Computed values

Measurements on LaNbO4 (C2/c) find a = 7.358, b = 11.538, c = 5.213 Å (single crystal, single-crystal X-ray diffraction, on the paper's own axes). Measurements on unstrained LaNbO4 (monoclinic, C2/c) find a density of 5.906 g/cm³ (powder, X-ray density, XRD unit cell).
Q: What does PBEsol give for fergusonite LaNbO4 (space group No. 15) (biaxial ε_∥ = -1%, (010) plane)?
A: The a-axis lattice constant is 7.176 Å, the lattice parameter b is 11.53 Å, the unit-cell parameter c is 5.106 Å, the ρ_calc is 6.087 g cm⁻³, the mean NN distance is 1.969 Å and the minimum first-shell distance around Nb is 1.854 Å.

Q: What does PBEsol give for Al8Co4Hf (space group No. 139) (biaxial ε_∥ = +3%, (110) plane)?
A: The a-axis lattice constant is 8.399 Å, the unit-cell parameter c is 5.159 Å, the ρ_calc is 5.757 g cm⁻³, the mean NN distance is 2.511 Å, the minimum first-shell distance around Hf is 2.806 Å and the d_max from Hf to its first coordination shell is 3.301 Å.

In experiments on unstrained Hf3Ge2 (U3Si2 type, P4/mbm), a = 7.06, c = 3.72 Å.
Task: estimate the r2SCAN result for Hf3Ge2 (space group P4/mbm) (+1.2% uniaxial strain along [110]).
Answer: a-axis lattice constant 7.150 Å, unit-cell parameter c 3.685 Å, ρ_calc 12.00 g cm⁻³, mean NN distance 2.709 Å, minimum first-shell distance around Hf 2.722 Å and d_max from Hf to its first coordination shell 2.849 Å

Task: estimate the PBE result for ordered Hf0.75Zr0.25O2 (space group No. 25) (+1% [010] uniaxial strain).
Answer: a-axis lattice constant 3.576 Å, lattice parameter b 7.265 Å, unit-cell parameter c 5.238 Å, ρ_calc 9.210 g cm⁻³, mean NN distance 2.066 Å and minimum first-shell distance around O 2.058 Å

Task: estimate the PBE+D3(BJ) result for ordered MoS0.25Se1.75 (space group No. 156).
Answer: a-axis lattice constant 3.261 Å, unit-cell parameter c 25.29 Å, ρ_calc 6.906 g cm⁻³, mean NN distance 2.507 Å, minimum first-shell distance around Se 2.524 Å and d_max from Se to its first coordination shell 2.533 Å

Q: What does PBE give for ScInN2 (space group R-3m) (at 8 GPa)?
A: The a-axis lattice constant is 3.240 Å, the unit-cell parameter c is 15.52 Å, the ρ_calc is 6.631 g cm⁻³, the mean NN distance is 2.255 Å, the minimum first-shell distance around Sc is 2.235 Å and the d_max from Sc to its first coordination shell is 2.235 Å.

Task: estimate the PBE result for As3ClI2Sn6 (space group No. 12) (P = 1 GPa).
Answer: a-axis lattice constant 7.422 Å, lattice parameter b 12.88 Å, unit-cell parameter c 7.870 Å, ρ_calc 5.706 g cm⁻³, mean NN distance 3.002 Å and minimum first-shell distance around As 2.891 Å

When unstrained In2Se3 (hexagonal) is measured, the density is 5.8 g/cm³ (298 K). When unstrained In2Se3 (α (rhombohedral, R), R-3m) is measured, a = 4.025, c = 28.762 Å.
Task: estimate the PBE+D3(BJ) result for β-In2Se3 (biaxial ε_∥ = +1.5%, (0001) plane).
Answer: a-axis lattice constant 4.030 Å, unit-cell parameter c 26.78 Å, ρ_calc 6.171 g cm⁻³, mean NN distance 2.731 Å, minimum first-shell distance around Se 2.674 Å and d_max from Se to its first coordination shell 2.960 Å